DFT results

At the DFT (r2SCAN) level, RuInS4 (space group P21/c) shows a mean atomic volume of 18.6 Å3/atom.

At the AM05 level, ordered ScAs0.5Sb0.5 (space group P63/mmc) shows a mean atomic volume of 22.2 Å3/atom.

At the DFT (r2SCAN) level, Rh5Sn3 (space group Cmmm) (-1.2% biaxial strain in the (001) plane) shows a mean atomic volume of 15.8 Å3/atom.

According to PET-OMat-S (machine-learned potential), Co4NbW2 (space group I4mm) has a mean atomic volume of 13.4 Å3/atom.

According to DFT (PBEsol), Nb2Si6Ta (space group I212121) (I212121 order with 33% unlike pairs) has a mean atomic volume of 14.4 Å3/atom.

At the DFT (PBEsol) level, Mn2CoNi (space group Cmmm) shows a mean atomic volume of 10.3 Å3/atom.

At the hybrid DFT (HSE06) level, Pt3Cu2 (space group R-3m) (at 20 GPa) shows a mean atomic volume of 13.0 Å3/atom.

At the DFT (PBEsol) level, CoAl (space group P213) shows a mean atomic volume of 11.7 Å3/atom.

According to DFT (r2SCAN), FrKNaBi (space group P-3m1) has a mean atomic volume of 45.6 Å3/atom.

According to PET-MAD-S 1.6+D3(BJ) (machine-learned potential), Hg3PbSSe3 (space group P3m1) (-4.5% biaxial strain in the (0001) plane) has a mean atomic volume of 28.9 Å3/atom.

At the r²SCAN+rVV10 level, C22Cl14 (space group C2/m) shows a mean atomic volume of 17.5 Å3/atom.

At the r²SCAN+D4 level, C6H8N2O2 (space group P21/c) (-1.2% biaxial strain in the (001) plane) shows a mean atomic volume of 8.4 Å3/atom. In the lab, unstrained C6H8N2O2 (P21/c) shows a volume of 9.13 Å³/atom (100 K, diffraction).

At the HSE12 level, AgAu4Ga (space group Cmmm) (remark: doubtful: it relaxed to a cell whose proportions differ from the given one's by over 8%) shows a mean atomic volume of 17.3 Å3/atom.

At the MS-B86bl level, AsGa4N2Sb (space group P-4m2) shows a mean atomic volume of 18.0 Å3/atom.

According to MACE-MPA-0 (machine-learned potential), CuO3V (space group Im-3) has a mean atomic volume of 10.0 Å3/atom.

At the DFT (r2SCAN) level, CdHg3S2Se2 (space group R-3m) shows a mean atomic volume of 22.3 Å3/atom.